Relaxed structures from a DFT study of Zn on Mo's site in MoS2 (R3m)

They can include metastable forms and reference structures, such as a clean host or a free molecule. Learned potentials proposed many of the starting structures, and made any amorphous part.

A periodic cell (Mo15S32Zn, net moment 2 μB), relaxed in HSE06 with forces of up to 0.12 eV/Å left:
48
Lattice="6.3508 -3.6667 -6.1949 0 7.3333 -6.1949 6.3508 3.6667 6.1949" pbc="T T T"
S 9.495 3.641 -7.752
S 7.898 6.398 -7.754
S 6.369 -1.691 -7.745
S 4.76 0.973 -7.744
S 7.947 0.968 -7.749
S 3.19 3.659 -7.74
S 6.343 3.678 -7.749
S 11.016 6.344 -7.747
S 1.647 6.384 -7.73
S 4.78 6.414 -7.74
Zn 6.34 -3.634 -6.158
Mo 4.808 -0.827 -6.206
Mo 7.961 -0.826 -6.198
Mo 3.174 1.84 -6.199
Mo 6.356 1.865 -6.201
Mo 11.051 4.525 -6.199
Mo 1.635 4.552 -6.19
Mo 4.774 4.583 -6.199
Mo 7.922 4.576 -6.202
Mo 3.233 7.312 -6.189
Mo 9.466 7.252 -6.214
S 6.367 -1.688 -4.65
S 4.76 0.968 -4.658
S 3.2 3.651 -4.651
S 6.347 3.679 -4.654
S 4.793 6.41 -4.651
S 7.908 6.399 -4.651
S 7.947 0.971 -4.648
S 9.492 3.641 -4.648
S 11.008 6.338 -4.649
S 1.681 6.363 -4.625
S 3.17 1.829 -1.522
S 6.36 1.834 -1.542
S 9.575 1.812 -1.523
S 4.772 4.579 -1.539
S 7.94 4.573 -1.54
S 6.357 7.342 -1.523
Mo 6.359 0.002 -0.005
Mo 4.776 2.749 -0.001
Mo 7.961 2.735 -0.008
Mo 3.178 5.502 -0.005
Mo 6.359 5.492 -0.001
S 3.171 1.835 1.524
S 6.367 1.834 1.533
S 9.578 1.806 1.496
S 4.772 4.58 1.536
S 7.943 4.567 1.533
S 6.352 7.341 1.521

A periodic cell (Mo15S32Zn, charge -1, net moment 3 μB), relaxed in HSE06:
48
Lattice="6.3508 -3.6667 -6.1949 0 7.3333 -6.1949 6.3508 3.6667 6.1949" pbc="T T T"
Zn 6.356 3.677 -12.362
S 6.354 -1.721 -7.746
S 4.763 0.959 -7.749
S 7.944 0.958 -7.749
S 3.207 3.652 -7.747
S 6.353 3.671 -7.747
S 9.5 3.651 -7.749
S 1.665 6.374 -7.729
S 4.794 6.406 -7.747
S 7.912 6.405 -7.749
S 11.038 6.372 -7.738
Mo 4.764 -0.837 -6.203
Mo 7.945 -0.837 -6.201
Mo 3.184 1.837 -6.201
Mo 6.355 1.853 -6.203
Mo 1.662 4.543 -6.193
Mo 11.047 4.544 -6.197
Mo 4.784 4.579 -6.2
Mo 7.926 4.579 -6.201
Mo 3.25 7.297 -6.194
Mo 6.355 7.329 -6.199
Mo 9.459 7.297 -6.2
S 6.354 -1.721 -4.655
S 4.765 0.958 -4.653
S 7.944 0.959 -4.653
S 6.355 3.67 -4.658
S 3.214 3.644 -4.648
S 9.496 3.646 -4.65
S 1.689 6.358 -4.636
S 4.801 6.402 -4.647
S 7.911 6.403 -4.649
S 11.025 6.361 -4.645
S 3.16 1.827 -1.52
S 6.353 1.833 -1.539
S 9.546 1.829 -1.523
S 4.77 4.583 -1.538
S 7.937 4.584 -1.539
S 6.355 7.357 -1.517
Mo 4.768 2.749 -0.003
Mo 7.941 2.749 -0.004
Mo 3.175 5.504 -0.006
Mo 6.354 5.502 -0.002
S 3.16 1.831 1.514
S 6.355 1.833 1.533
S 9.549 1.829 1.51
S 4.769 4.582 1.534
S 7.94 4.582 1.533
S 6.353 7.355 1.514

A periodic cell (Mo15S32Zn, charge -3, net moment 1 μB), relaxed in HSE06 with forces of up to 0.18 eV/Å left:
48
Lattice="6.3508 -3.6667 -6.1949 0 7.3333 -6.1949 6.3508 3.6667 6.1949" pbc="T T T"
Zn 6.359 3.665 -12.369
S 4.769 0.967 -7.755
S 7.94 0.967 -7.752
S 3.207 3.655 -7.751
S 9.502 3.655 -7.751
S 6.353 -1.703 -7.727
S 6.354 3.679 -7.745
S 1.649 6.36 -7.717
S 4.787 6.407 -7.742
S 7.921 6.409 -7.743
S 11.057 6.361 -7.728
Mo 4.756 -0.825 -6.202
Mo 7.94 -0.824 -6.201
Mo 3.207 1.85 -6.201
Mo 6.355 1.859 -6.204
Mo 9.506 1.851 -6.2
Mo 1.645 4.506 -6.193
Mo 11.067 4.511 -6.197
Mo 4.778 4.579 -6.201
Mo 7.933 4.58 -6.202
Mo 3.247 7.303 -6.193
Mo 6.355 7.317 -6.199
Mo 9.464 7.315 -6.2
S 6.352 -1.702 -4.671
S 6.356 3.678 -4.662
S 1.671 6.347 -4.651
S 4.795 6.403 -4.651
S 7.921 6.406 -4.655
S 11.049 6.357 -4.662
S 4.771 0.966 -4.648
S 7.939 0.969 -4.649
S 3.215 3.647 -4.645
S 9.498 3.652 -4.647
S 3.152 1.822 -1.518
S 6.351 1.831 -1.527
S 9.548 1.827 -1.525
S 4.759 4.584 -1.53
S 7.948 4.586 -1.53
S 6.355 7.337 -1.52
Mo 4.755 2.745 -0.001
Mo 7.95 2.747 -0.003
Mo 6.354 5.494 0
S 3.151 1.825 1.513
S 6.354 1.831 1.524
S 9.551 1.827 1.513
S 4.756 4.582 1.529
S 7.953 4.583 1.528
S 6.353 7.337 1.517

A periodic cell (Mo15S32Zn, charge -4), relaxed in HSE06:
48
Lattice="6.3508 -3.6667 -6.1949 0 7.3333 -6.1949 6.3508 3.6667 6.1949" pbc="T T T"
S 4.77 0.945 -7.767
S 7.933 0.946 -7.767
S 3.21 3.651 -7.767
S 6.351 3.666 -7.759
S 9.493 3.652 -7.766
S 4.789 6.402 -7.759
S 7.915 6.402 -7.758
S 6.351 -1.739 -7.742
S 1.656 6.37 -7.729
S 11.048 6.371 -7.729
Zn 6.349 -3.65 -6.204
Mo 4.73 -0.839 -6.211
Mo 3.21 1.848 -6.215
Mo 6.352 1.844 -6.217
Mo 9.493 1.849 -6.215
Mo 1.65 4.512 -6.213
Mo 11.054 4.512 -6.211
Mo 4.778 4.574 -6.216
Mo 7.926 4.574 -6.215
Mo 3.261 7.322 -6.208
Mo 6.352 7.304 -6.211
Mo 9.443 7.323 -6.207
S 6.352 -1.734 -4.677
S 4.771 0.951 -4.66
S 7.932 0.951 -4.66
S 3.213 3.648 -4.661
S 9.49 3.648 -4.66
S 6.351 3.665 -4.675
S 1.66 6.365 -4.687
S 4.792 6.398 -4.663
S 7.912 6.398 -4.662
S 11.041 6.364 -4.683
S 3.168 1.826 -1.532
S 6.351 1.825 -1.539
S 9.534 1.825 -1.532
S 4.755 4.587 -1.542
S 7.947 4.587 -1.543
S 6.35 7.345 -1.533
Mo 4.76 2.748 -0.014
Mo 7.942 2.748 -0.014
Mo 1.622 2.829 -0.015
Mo 6.351 5.501 -0.015
S 3.167 1.826 1.503
S 6.351 1.825 1.512
S 9.535 1.827 1.503
S 4.753 4.588 1.513
S 7.95 4.588 1.512
S 6.352 7.346 1.496

A periodic cell (Mo15S32Zn, charge +2), relaxed in HSE06:
48
Lattice="6.3508 -3.6667 -6.1949 0 7.3333 -6.1949 6.3508 3.6667 6.1949" pbc="T T T"
S 6.354 -1.7 -7.764
S 7.897 6.404 -7.754
S 11.011 6.369 -7.761
S 4.754 0.962 -7.739
S 7.953 0.958 -7.738
S 9.509 3.646 -7.736
S 3.197 3.65 -7.73
S 6.351 3.671 -7.746
S 1.684 6.374 -7.738
S 4.8 6.405 -7.747
Zn 6.359 -3.641 -6.169
Mo 4.778 -0.851 -6.207
Mo 7.931 -0.85 -6.2
Mo 6.354 1.856 -6.198
Mo 1.651 4.574 -6.186
Mo 4.785 4.58 -6.195
Mo 7.924 4.58 -6.2
Mo 11.058 4.574 -6.199
Mo 3.247 7.284 -6.19
Mo 9.463 7.285 -6.215
S 4.754 0.953 -4.66
S 7.955 0.957 -4.659
S 3.206 3.64 -4.654
S 9.507 3.645 -4.661
S 6.354 -1.714 -4.646
S 6.357 3.671 -4.65
S 1.719 6.353 -4.615
S 4.812 6.405 -4.64
S 7.908 6.407 -4.649
S 11.003 6.36 -4.638
S 6.351 1.838 -1.552
S 3.161 1.822 -1.525
S 9.544 1.829 -1.539
S 4.778 4.575 -1.547
S 7.929 4.578 -1.548
S 6.357 7.357 -1.525
Mo 6.354 0.014 -0.003
Mo 4.768 2.744 -0.004
Mo 7.94 2.744 -0.008
Mo 3.194 5.495 -0.005
Mo 6.354 5.506 -0.003
Mo 9.514 5.495 -0.003
S 3.163 1.827 1.523
S 6.357 1.84 1.542
S 9.547 1.822 1.511
S 4.779 4.575 1.541
S 7.929 4.573 1.54
S 6.352 7.353 1.525

A periodic cell (Mo15S32Zn, charge -2), relaxed in HSE06 with forces of up to 0.11 eV/Å left:
48
Lattice="6.3508 -3.6667 -6.1949 0 7.3333 -6.1949 6.3508 3.6667 6.1949" pbc="T T T"
Zn 6.36 3.673 -12.369
S 4.765 0.974 -7.753
S 7.943 0.972 -7.75
S 6.354 -1.679 -7.734
S 9.506 3.648 -7.746
S 3.2 3.651 -7.744
S 6.353 3.682 -7.75
S 11.034 6.347 -7.737
S 1.666 6.352 -7.721
S 4.787 6.412 -7.734
S 7.915 6.411 -7.739
Mo 4.774 -0.825 -6.205
Mo 7.933 -0.826 -6.201
Mo 3.193 1.842 -6.199
Mo 9.517 1.842 -6.199
Mo 6.354 1.868 -6.203
Mo 1.637 4.525 -6.192
Mo 11.073 4.526 -6.199
Mo 4.781 4.576 -6.201
Mo 7.929 4.577 -6.203
Mo 3.232 7.297 -6.19
Mo 9.478 7.299 -6.204
S 6.352 -1.679 -4.663
S 4.768 0.971 -4.65
S 9.502 3.649 -4.653
S 6.356 3.682 -4.657
S 11.032 6.349 -4.661
S 4.796 6.407 -4.658
S 7.92 6.409 -4.662
S 7.94 0.972 -4.649
S 3.21 3.644 -4.65
S 1.689 6.34 -4.644
S 3.148 1.818 -1.518
S 6.351 1.836 -1.534
S 9.556 1.822 -1.526
S 4.763 4.578 -1.532
S 7.943 4.58 -1.534
S 6.356 7.335 -1.524
Mo 6.355 -0.001 -0.004
Mo 4.755 2.741 0
Mo 7.952 2.742 -0.004
Mo 6.354 5.49 0.001
S 3.147 1.822 1.518
S 6.355 1.836 1.53
S 9.56 1.82 1.51
S 4.762 4.577 1.533
S 7.947 4.576 1.532
S 6.352 7.336 1.521

A periodic cell (Mo15S32Zn), relaxed in HSE06:
48
Lattice="6.3508 -3.6667 -6.1949 0 7.3333 -6.1949 6.3508 3.6667 6.1949" pbc="T T T"
S 6.347 -1.647 -7.762
S 6.349 3.681 -7.751
S 7.9 6.396 -7.751
S 11.033 6.367 -7.752
S 4.761 0.994 -7.747
S 7.957 0.971 -7.739
S 3.177 3.663 -7.737
S 1.623 6.383 -7.715
S 4.775 6.412 -7.733
Zn 6.328 -3.573 -6.162
Mo 4.799 -0.801 -6.208
Mo 7.945 -0.827 -6.196
Mo 3.174 1.844 -6.2
Mo 6.357 1.873 -6.201
Mo 4.775 4.578 -6.199
Mo 7.927 4.576 -6.204
Mo 9.487 7.23 -6.212
Mo 3.19 7.262 -6.184
S 4.761 0.988 -4.657
S 7.956 0.976 -4.656
S 3.187 3.653 -4.655
S 6.354 3.682 -4.654
S 9.528 3.656 -4.665
S 4.791 6.407 -4.655
S 7.911 6.395 -4.656
S 11.033 6.366 -4.653
S 6.345 -1.637 -4.629
S 1.652 6.361 -4.639
S 3.145 1.824 -1.513
S 6.36 1.829 -1.55
S 9.582 1.811 -1.518
S 4.776 4.555 -1.538
S 7.949 4.559 -1.543
S 3.178 7.318 -1.543
S 6.355 7.299 -1.544
Mo 6.356 0.011 -0.004
Mo 4.775 2.723 0
Mo 7.952 2.727 -0.006
Mo 3.191 5.504 -0.005
Mo 6.365 5.472 -0.003
Mo 4.781 8.186 -0.008
Mo 7.941 8.207 0.004
S 3.147 1.831 1.522
S 6.369 1.829 1.544
S 9.586 1.807 1.494
S 4.777 4.556 1.536
S 7.951 4.555 1.535
S 6.349 7.298 1.536

A periodic cell (Mo15S32Zn), relaxed in HSE06:
48
Lattice="6.3508 -3.6667 -6.1949 0 7.3333 -6.1949 6.3508 3.6667 6.1949" pbc="T T T"
S 6.362 -1.685 -7.751
S 11.002 6.346 -7.75
S 7.894 6.393 -7.755
S 4.763 0.976 -7.743
S 7.953 0.961 -7.744
S 9.502 3.639 -7.747
S 3.187 3.663 -7.739
S 6.345 3.677 -7.747
S 1.629 6.389 -7.729
S 4.776 6.416 -7.737
Zn 6.32 -3.617 -6.161
Mo 4.812 -0.823 -6.204
Mo 7.969 -0.838 -6.197
Mo 3.176 1.841 -6.2
Mo 6.357 1.865 -6.201
Mo 11.066 4.523 -6.2
Mo 1.627 4.559 -6.192
Mo 4.772 4.581 -6.2
Mo 7.922 4.575 -6.202
Mo 9.463 7.246 -6.212
Mo 3.219 7.318 -6.19
S 4.762 0.973 -4.658
S 7.954 0.964 -4.653
S 9.5 3.639 -4.653
S 3.196 3.656 -4.654
S 6.348 3.678 -4.656
S 4.787 6.412 -4.655
S 6.362 -1.677 -4.64
S 10.996 6.34 -4.647
S 1.657 6.372 -4.632
S 7.902 6.393 -4.649
S 3.175 1.837 -1.524
S 6.37 1.833 -1.544
S 9.581 1.81 -1.522
S 4.78 4.573 -1.54
S 7.946 4.568 -1.542
S 6.356 7.333 -1.529
Mo 6.361 0.003 -0.004
Mo 4.783 2.743 -0.002
Mo 7.961 2.736 -0.006
Mo 3.183 5.5 -0.006
Mo 6.365 5.489 -0.002
S 3.177 1.842 1.525
S 6.375 1.832 1.537
S 9.584 1.804 1.5
S 4.78 4.574 1.536
S 7.948 4.564 1.536
S 6.352 7.332 1.524

A periodic cell (Mo15S32Zn, charge -1, net moment 1 μB), relaxed in HSE06:
48
Lattice="6.3508 -3.6667 -6.1949 0 7.3333 -6.1949 6.3508 3.6667 6.1949" pbc="T T T"
S 6.354 -1.703 -7.751
S 4.762 0.962 -7.748
S 7.946 0.961 -7.747
S 3.202 3.652 -7.742
S 6.353 3.672 -7.749
S 9.505 3.651 -7.744
S 1.666 6.373 -7.727
S 4.796 6.403 -7.744
S 7.91 6.403 -7.747
S 11.037 6.37 -7.738
Zn 6.356 -3.645 -6.173
Mo 4.765 -0.837 -6.203
Mo 7.944 -0.837 -6.201
Mo 3.182 1.836 -6.2
Mo 6.354 1.858 -6.203
Mo 1.645 4.543 -6.193
Mo 11.064 4.543 -6.198
Mo 4.785 4.576 -6.199
Mo 7.925 4.576 -6.201
Mo 3.247 7.293 -6.193
Mo 9.462 7.293 -6.2
S 6.354 -1.703 -4.651
S 4.764 0.961 -4.655
S 7.945 0.962 -4.654
S 3.209 3.646 -4.652
S 9.502 3.648 -4.654
S 6.355 3.67 -4.655
S 7.911 6.401 -4.65
S 11.03 6.364 -4.651
S 1.686 6.36 -4.641
S 4.802 6.4 -4.647
S 3.157 1.828 -1.519
S 6.353 1.832 -1.541
S 9.55 1.83 -1.523
S 4.77 4.578 -1.54
S 7.938 4.579 -1.54
S 6.355 7.345 -1.523
Mo 6.355 0.001 -0.003
Mo 4.769 2.746 -0.002
Mo 7.94 2.747 -0.004
Mo 3.176 5.503 -0.006
Mo 6.354 5.496 -0.002
S 3.156 1.832 1.515
S 6.355 1.832 1.537
S 9.553 1.83 1.511
S 4.769 4.578 1.536
S 7.94 4.577 1.535
S 6.353 7.344 1.52

A periodic cell (Mo15S32Zn, charge +1, net moment 3 μB), relaxed in HSE06 with forces of up to 0.15 eV/Å left:
48
Lattice="6.3508 -3.6667 -6.1949 0 7.3333 -6.1949 6.3508 3.6667 6.1949" pbc="T T T"
S 6.372 -1.666 -7.754
S 9.493 3.637 -7.757
S 3.189 3.662 -7.75
S 7.905 6.395 -7.755
S 4.76 0.976 -7.74
S 7.954 0.974 -7.748
S 6.343 3.682 -7.739
S 11.034 6.334 -7.735
S 1.595 6.396 -7.693
Zn 6.291 -3.579 -6.176
Mo 4.812 -0.821 -6.199
Mo 7.976 -0.825 -6.2
Mo 3.176 1.842 -6.197
Mo 6.355 1.864 -6.199
Mo 1.626 4.518 -6.197
Mo 11.06 4.501 -6.202
Mo 4.763 4.591 -6.199
Mo 7.928 4.583 -6.2
Mo 9.464 7.25 -6.202
Mo 3.241 7.332 -6.195
S 4.76 0.976 -4.653
S 7.956 0.973 -4.65
S 6.345 3.682 -4.659
S 11.026 6.326 -4.658
S 1.608 6.388 -4.686
S 6.374 -1.663 -4.64
S 9.496 3.638 -4.644
S 3.192 3.661 -4.643
S 4.784 6.412 -4.646
S 7.904 6.393 -4.642
S 4.779 -0.918 -1.553
S 3.182 1.842 -1.531
S 6.373 1.832 -1.544
S 9.584 1.804 -1.52
S 4.777 4.568 -1.541
S 7.95 4.561 -1.54
S 6.352 7.308 -1.532
Mo 6.362 0 -0.004
Mo 4.785 2.742 -0.003
Mo 7.966 2.732 -0.004
Mo 3.184 5.502 -0.005
Mo 6.363 5.474 -0.002
S 3.183 1.845 1.526
S 6.376 1.831 1.537
S 9.582 1.802 1.51
S 4.777 4.568 1.537
S 7.95 4.558 1.537
S 6.349 7.311 1.523

A periodic cell (Mo15S32Zn, charge +1, net moment 1 μB), relaxed in HSE06 with forces of up to 0.11 eV/Å left:
48
Lattice="6.3508 -3.6667 -6.1949 0 7.3333 -6.1949 6.3508 3.6667 6.1949" pbc="T T T"
S 6.354 -1.657 -7.76
S 11.043 6.368 -7.75
S 4.756 0.978 -7.74
S 7.953 0.977 -7.74
S 3.189 3.651 -7.738
S 6.352 3.679 -7.747
S 1.664 6.372 -7.744
S 4.791 6.405 -7.743
S 7.913 6.403 -7.744
Zn 6.346 -3.593 -6.176
Mo 4.783 -0.822 -6.199
Mo 7.926 -0.822 -6.2
Mo 6.355 1.867 -6.198
Mo 1.614 4.538 -6.197
Mo 4.779 4.581 -6.199
Mo 7.93 4.578 -6.2
Mo 3.218 7.266 -6.199
Mo 9.492 7.262 -6.204
S 4.755 0.977 -4.655
S 7.956 0.977 -4.654
S 3.192 3.65 -4.656
S 9.517 3.65 -4.656
S 6.354 3.681 -4.652
S 4.794 6.403 -4.652
S 7.916 6.403 -4.654
S 6.355 -1.653 -4.633
S 1.677 6.363 -4.64
S 11.034 6.359 -4.641
S 3.144 1.822 -1.521
S 6.355 1.831 -1.549
S 9.565 1.82 -1.523
S 4.772 4.561 -1.543
S 7.939 4.56 -1.542
S 3.167 7.316 -1.546
S 6.354 7.313 -1.535
Mo 6.353 0.011 -0.003
Mo 4.77 2.734 -0.002
Mo 7.944 2.73 -0.003
Mo 3.189 5.501 -0.004
Mo 6.356 5.478 -0.003
Mo 9.52 5.5 -0.003
Mo 4.74 8.204 -0.005
S 3.145 1.823 1.515
S 6.356 1.831 1.544
S 9.566 1.818 1.513
S 4.772 4.56 1.54
S 7.939 4.559 1.539
S 6.352 7.315 1.527

A periodic cell (Mo15S32Zn, net moment 2 μB), relaxed in DD-RSH-CAM with forces of up to 0.11 eV/Å left:
48
Lattice="6.3508 -3.6667 -6.1949 0 7.3333 -6.1949 6.3508 3.6667 6.1949" pbc="T T T"
S 9.496 3.64 -7.751
S 11.014 6.344 -7.75
S 7.899 6.399 -7.753
S 6.368 -1.687 -7.747
S 4.759 0.972 -7.743
S 7.947 0.968 -7.748
S 3.191 3.657 -7.739
S 6.344 3.677 -7.748
S 1.655 6.379 -7.736
S 4.783 6.413 -7.74
Zn 6.343 -3.637 -6.159
Mo 4.803 -0.831 -6.206
Mo 7.958 -0.828 -6.198
Mo 6.356 1.864 -6.201
Mo 11.05 4.528 -6.199
Mo 1.637 4.552 -6.19
Mo 4.775 4.582 -6.199
Mo 7.923 4.576 -6.202
Mo 3.234 7.31 -6.189
Mo 9.466 7.258 -6.214
S 4.759 0.967 -4.659
S 3.2 3.649 -4.652
S 6.348 3.679 -4.655
S 4.795 6.41 -4.651
S 7.909 6.4 -4.652
S 6.366 -1.684 -4.648
S 7.947 0.971 -4.649
S 9.493 3.64 -4.648
S 11.004 6.338 -4.646
S 1.688 6.359 -4.621
S 3.168 1.829 -1.522
S 6.359 1.835 -1.542
S 9.572 1.814 -1.526
S 4.772 4.579 -1.539
S 7.939 4.573 -1.54
S 6.357 7.342 -1.523
Mo 6.359 0.004 -0.005
Mo 4.774 2.749 -0.001
Mo 7.96 2.736 -0.008
Mo 3.178 5.502 -0.005
Mo 6.358 5.493 -0.002
Mo 9.525 5.505 -0.004
S 3.17 1.835 1.523
S 6.366 1.834 1.533
S 9.574 1.808 1.499
S 4.772 4.579 1.536
S 7.942 4.567 1.533
S 6.352 7.341 1.521

A periodic cell (Mo15S32Zn, charge -1, net moment 3 μB), relaxed in DD-RSH-CAM:
48
Lattice="6.3508 -3.6667 -6.1949 0 7.3333 -6.1949 6.3508 3.6667 6.1949" pbc="T T T"
Zn 6.357 3.677 -12.362
S 6.354 -1.717 -7.749
S 4.763 0.959 -7.748
S 7.945 0.959 -7.748
S 3.207 3.651 -7.746
S 6.353 3.671 -7.746
S 9.5 3.65 -7.748
S 1.669 6.372 -7.735
S 4.795 6.406 -7.746
S 7.911 6.405 -7.748
S 11.035 6.37 -7.743
Mo 4.765 -0.838 -6.202
Mo 7.944 -0.837 -6.201
Mo 3.183 1.837 -6.201
Mo 6.355 1.852 -6.203
Mo 1.662 4.545 -6.193
Mo 11.047 4.545 -6.198
Mo 4.784 4.579 -6.2
Mo 7.926 4.579 -6.201
Mo 3.25 7.296 -6.194
Mo 6.355 7.33 -6.199
Mo 9.46 7.296 -6.2
S 6.354 -1.716 -4.651
S 4.764 0.958 -4.654
S 7.945 0.96 -4.653
S 9.496 3.646 -4.65
S 6.355 3.67 -4.658
S 3.214 3.644 -4.649
S 1.693 6.356 -4.632
S 4.801 6.402 -4.647
S 7.911 6.403 -4.649
S 11.021 6.359 -4.64
S 3.16 1.828 -1.519
S 6.353 1.832 -1.539
S 9.546 1.83 -1.523
S 4.771 4.582 -1.539
S 7.937 4.583 -1.539
S 6.355 7.357 -1.517
Mo 4.768 2.749 -0.003
Mo 7.941 2.749 -0.004
Mo 3.176 5.504 -0.006
Mo 6.354 5.502 -0.002
S 3.16 1.831 1.513
S 6.355 1.833 1.533
S 9.548 1.83 1.51
S 4.769 4.582 1.534
S 7.939 4.581 1.533
S 6.353 7.356 1.513

A periodic cell (Mo15S32Zn, charge -3, net moment 1 μB), relaxed in DD-RSH-CAM with forces of up to 0.11 eV/Å left:
48
Lattice="6.3508 -3.6667 -6.1949 0 7.3333 -6.1949 6.3508 3.6667 6.1949" pbc="T T T"
Zn 6.358 3.664 -12.37
S 4.769 0.967 -7.754
S 7.94 0.967 -7.752
S 3.206 3.654 -7.75
S 9.501 3.654 -7.751
S 6.354 -1.7 -7.73
S 6.353 3.679 -7.744
S 1.652 6.359 -7.722
S 4.787 6.408 -7.741
S 7.92 6.408 -7.742
S 11.052 6.358 -7.733
Mo 4.761 -0.825 -6.202
Mo 7.943 -0.824 -6.201
Mo 3.205 1.85 -6.201
Mo 6.355 1.858 -6.204
Mo 9.505 1.851 -6.2
Mo 1.647 4.51 -6.194
Mo 11.064 4.513 -6.197
Mo 4.778 4.579 -6.201
Mo 7.932 4.579 -6.202
Mo 3.246 7.305 -6.193
Mo 6.355 7.318 -6.198
Mo 9.464 7.31 -6.2
S 6.353 -1.698 -4.667
S 6.356 3.678 -4.663
S 4.794 6.403 -4.652
S 7.92 6.405 -4.655
S 11.044 6.354 -4.657
S 4.77 0.967 -4.649
S 7.938 0.969 -4.649
S 3.214 3.647 -4.645
S 9.497 3.651 -4.647
S 1.673 6.347 -4.647
S 3.153 1.823 -1.518
S 6.352 1.831 -1.527
S 9.551 1.826 -1.523
S 4.759 4.584 -1.529
S 7.948 4.586 -1.53
S 6.355 7.339 -1.519
Mo 4.756 2.746 -0.001
Mo 7.951 2.747 -0.003
Mo 6.354 5.495 0
S 3.152 1.826 1.514
S 6.355 1.832 1.523
S 9.553 1.826 1.511
S 4.757 4.583 1.528
S 7.952 4.583 1.527
S 6.353 7.34 1.515

A periodic cell (Mo15S32Zn, charge -4), relaxed in DD-RSH-CAM:
48
Lattice="6.3508 -3.6667 -6.1949 0 7.3333 -6.1949 6.3508 3.6667 6.1949" pbc="T T T"
S 4.77 0.946 -7.767
S 7.932 0.947 -7.766
S 3.21 3.651 -7.766
S 6.351 3.666 -7.758
S 9.493 3.652 -7.765
S 4.789 6.402 -7.757
S 7.915 6.402 -7.756
S 6.351 -1.735 -7.748
S 1.659 6.369 -7.734
S 11.045 6.369 -7.734
Zn 6.349 -3.65 -6.205
Mo 4.734 -0.838 -6.211
Mo 7.969 -0.838 -6.21
Mo 3.21 1.847 -6.215
Mo 6.352 1.844 -6.217
Mo 9.493 1.848 -6.215
Mo 1.652 4.514 -6.213
Mo 11.052 4.515 -6.211
Mo 4.778 4.573 -6.215
Mo 7.925 4.574 -6.215
Mo 3.26 7.319 -6.208
Mo 6.352 7.304 -6.211
Mo 9.444 7.319 -6.207
S 6.352 -1.73 -4.672
S 4.771 0.951 -4.661
S 7.932 0.952 -4.661
S 3.213 3.647 -4.662
S 9.49 3.648 -4.661
S 6.351 3.666 -4.676
S 1.663 6.363 -4.682
S 4.792 6.398 -4.664
S 7.911 6.398 -4.663
S 11.039 6.362 -4.679
S 3.166 1.825 -1.531
S 6.351 1.825 -1.539
S 9.535 1.824 -1.531
S 4.755 4.587 -1.542
S 7.946 4.587 -1.543
S 6.35 7.347 -1.532
Mo 4.759 2.748 -0.014
Mo 7.943 2.748 -0.014
Mo 6.351 5.502 -0.015
S 3.166 1.825 1.502
S 6.351 1.826 1.512
S 9.536 1.826 1.501
S 4.753 4.588 1.512
S 7.949 4.588 1.512
S 6.352 7.349 1.495

A periodic cell (Mo15S32Zn, charge +2), relaxed in DD-RSH-CAM:
48
Lattice="6.3508 -3.6667 -6.1949 0 7.3333 -6.1949 6.3508 3.6667 6.1949" pbc="T T T"
S 6.354 -1.695 -7.767
S 7.897 6.405 -7.754
S 11.008 6.368 -7.764
S 4.753 0.962 -7.737
S 7.954 0.958 -7.736
S 9.51 3.646 -7.734
S 3.195 3.65 -7.728
S 6.351 3.671 -7.744
S 1.689 6.372 -7.743
S 4.801 6.406 -7.747
Zn 6.359 -3.64 -6.169
Mo 4.777 -0.854 -6.207
Mo 7.933 -0.854 -6.2
Mo 6.354 1.855 -6.198
Mo 1.646 4.575 -6.187
Mo 4.784 4.581 -6.195
Mo 7.924 4.581 -6.2
Mo 11.064 4.576 -6.199
Mo 3.247 7.286 -6.191
Mo 9.463 7.287 -6.215
S 4.753 0.953 -4.661
S 7.956 0.957 -4.66
S 3.204 3.64 -4.656
S 9.508 3.645 -4.663
S 6.357 3.672 -4.651
S 6.353 -1.708 -4.642
S 1.723 6.352 -4.612
S 4.812 6.406 -4.64
S 7.908 6.408 -4.648
S 10.998 6.358 -4.634
S 6.351 1.838 -1.553
S 3.163 1.823 -1.527
S 9.542 1.83 -1.54
S 4.779 4.574 -1.548
S 7.929 4.577 -1.548
S 6.357 7.353 -1.528
Mo 6.354 0.015 -0.003
Mo 4.769 2.743 -0.004
Mo 7.94 2.743 -0.008
Mo 3.196 5.494 -0.005
Mo 6.354 5.506 -0.004
Mo 9.512 5.494 -0.003
S 3.165 1.828 1.525
S 6.357 1.84 1.543
S 9.545 1.824 1.513
S 4.78 4.574 1.541
S 7.928 4.572 1.54
S 6.352 7.349 1.527

A periodic cell (Mo15S32Zn, charge -2), relaxed in DD-RSH-CAM:
48
Lattice="6.3508 -3.6667 -6.1949 0 7.3333 -6.1949 6.3508 3.6667 6.1949" pbc="T T T"
Zn 6.36 3.672 -12.37
S 4.765 0.973 -7.752
S 6.354 -1.676 -7.737
S 7.943 0.972 -7.749
S 9.506 3.648 -7.744
S 3.201 3.65 -7.742
S 6.353 3.681 -7.749
S 11.029 6.346 -7.74
S 1.672 6.35 -7.725
S 4.789 6.412 -7.734
S 7.914 6.411 -7.738
Mo 4.773 -0.827 -6.204
Mo 7.934 -0.828 -6.201
Mo 3.193 1.84 -6.199
Mo 9.517 1.841 -6.198
Mo 6.354 1.867 -6.203
Mo 1.64 4.528 -6.192
Mo 11.071 4.529 -6.199
Mo 4.782 4.576 -6.201
Mo 7.928 4.576 -6.203
Mo 3.233 7.298 -6.191
Mo 9.476 7.3 -6.204
S 6.352 -1.676 -4.661
S 4.768 0.97 -4.651
S 3.211 3.643 -4.651
S 9.501 3.648 -4.654
S 6.356 3.681 -4.657
S 11.026 6.348 -4.657
S 4.797 6.407 -4.658
S 7.919 6.409 -4.662
S 7.94 0.972 -4.65
S 1.694 6.339 -4.642
S 3.149 1.818 -1.519
S 6.351 1.836 -1.534
S 9.556 1.822 -1.526
S 4.764 4.578 -1.532
S 7.942 4.58 -1.533
S 6.356 7.337 -1.523
Mo 6.355 0 -0.004
Mo 4.755 2.741 0
Mo 7.952 2.742 -0.004
Mo 6.354 5.492 0.001
S 3.148 1.823 1.518
S 6.355 1.837 1.53
S 9.559 1.82 1.51
S 4.763 4.577 1.533
S 7.946 4.576 1.532
S 6.352 7.339 1.519
